First-principles data

We ran HSEsol on CdGeN2 in R-3m, rhombohedral and found that its net magnetic moment is 0.00 μB/atom.
We ran HSE06+D3 on SiS2 in R3, rhombohedral and found that its net magnetic moment is 0.00 μB/atom.
When Na2VO3 in Pnma, orthorhombic is calculated with r²SCAN+U, the formation energy is -2.28 eV/atom.
We ran r2SCAN on TiMoBe4 in F-43m, cubic and found that its density is 4.68 g/cm³, its energy above competing phases is 40 meV/atom and its states at Fermi level is 0.48 per eV per atom.
We ran r²SCAN+U on MnCrO4 in Cmmm, orthorhombic and found that its formation energy is -1.94 eV/atom.
When V3ReB4 in Pmm2, orthorhombic is calculated with r2SCAN, the volume is 9.2 Å³/atom.
We ran r2SCAN on Sr2Ru3O10 in C2/m, monoclinic and found that its largest atomic moment is 1.27 μB and its magnetisation is 0.00 T.
When rhombohedral PrAlO3 is calculated with HSE06 (remark: 4f moments left out), the net magnetic moment is 0.00 μB/atom.
When calcite-type CrBO3 is calculated with HSE06, the formation energy is -2.45 eV/atom.
When FeF2 in Fm-3m, cubic is calculated with r²SCAN+U, the formation energy is -2.46 eV/atom. In the lab, FeF2 (rutile type, P42/mnm) shows a formation enthalpy of -705.8 kJ/mol (298 K).
We ran optB86b-vdW on Rb2MgSbI in P4/nmm, tetragonal and found that its computed band gap is 1.03 eV.
When BaCu2O3 in C2/c is calculated with r2SCAN, the volume is 14.8 Å³/atom.
When Mg3PN in Imma is calculated with an optimally tuned hybrid (PBE-based), the computed excess of the least direct gap over the band gap, by the optimally tuned hybrid is 0.00 eV, the tuned share of exact exchange at short range is 24.9 % and the spread of the Wannier function that it's tuned on is 3.03 Å².
When Sc3OsC4 in Immm is calculated with r2SCAN, the shear modulus is 127.5 GPa and the Young's modulus is 316 GPa.
When CsZn2AlTe4 in Cmc21, orthorhombic is calculated with HSE06, the computed band gap is 1.50 eV.
We ran r2SCAN on CeMgOsSi in P4/nmm, tetragonal and found that its largest atomic moment is 1.00 μB, its magnetisation is 0.00 T, its size of the spin polarisation at Fermi level is 0.0 % and its lead of parallel spins over the best other order is -5 meV per magnetic atom.
When hexagonal RbMnCl3 in P63/mmc, hexagonal is calculated with r²SCAN+U+rVV10, the volume is 25.9 Å³/atom.
We ran PBE with spin-orbit coupling, by independent particles and with the shift to HSE06's gap, at 589 nm on HfSn2O6 in Pnnm, orthorhombic (gap: HSE06, wavelength: 589, thickness: 500) and found that its refractive index at 589 nm, if that lies below the direct gap with spin-orbit coupling is 2.04 and its birefringence at 589 nm, if that lies below the direct gap with spin-orbit coupling is 0.096.
We ran r²SCAN+U on Li2Ni3RuO8 in Cm, monoclinic and found that its largest atomic moment is 1.86 μB, its magnetisation is 0.17 T and its lead of parallel spins over the best other order is -63 meV per magnetic atom.
When cubic CaZrO3 is calculated with HSE06, the computed band gap is 4.88 eV.
When Sr2GaSi3 in P6/mmm, hexagonal is calculated with r2SCAN, the net magnetic moment is 0.00 μB/atom.
We ran r2SCAN on AgP2 in P21/c and found that its density is 4.96 g/cm³, its energy above competing phases is 0 meV/atom and its cohesive energy is 3.26 eV/atom. In experiments on it, the density is 5.01 g/cm³.
We ran r2SCAN on LaLuSe2 in Fd-3m and found that its shear modulus is 35 GPa and its Young's modulus is 93 GPa.
We ran PBE on NbIrSi in F-43m, cubic and found that its volume is 17.5 Å³/atom. In the lab, NbIrSi (Pnma) shows a volume of 14.76 Å³/atom (diffraction).
When CoBeB in Fdd2, orthorhombic is calculated with a learned potential, harmonic, on a structure that the potential relaxed and DFT didn't, the lowest optical phonon at Γ (negative if imaginary) by a learned potential is 231 cm⁻¹, the highest phonon at Γ without the LO shift by a learned potential is 681 cm⁻¹, the lowest phonon among the waves that double the cell (negative if imaginary) by a learned potential is 169 cm⁻¹, the most imaginary phonon (negative, or 0 if there is none) by a learned potential is 0 cm⁻¹, the top of the phonon spectrum by a learned potential is 690 cm⁻¹ and the mean phonon frequency by a learned potential is 418 cm⁻¹.
When CaSiB2O6 in P1, triclinic is calculated with PBE, the net magnetic moment is 0.00 μB/atom.
When Ca6Pt3Ge in P63mc, hexagonal is calculated with PBE, the formation energy is -0.72 eV/atom.
When Tl4VCl6 in Im-3m, cubic is calculated with r²SCAN+U+rVV10, the density is 5.06 g/cm³ and the energy above competing phases is 81 meV/atom.
When NiCr(PO4)2 in C2/m, monoclinic is calculated with r2SCAN, the formation energy is -2.11 eV/atom.
We ran r²SCAN+U on NaMn3O6 in C2/m and found that its computed least direct gap is 1.54 eV.
When K2CuAuCl6 in P-1, triclinic is calculated with HSE06, the computed band gap is 0.58 eV.
We ran r2SCAN on CsAgAu2S2 in C2/m and found that its volume is 30.3 Å³/atom.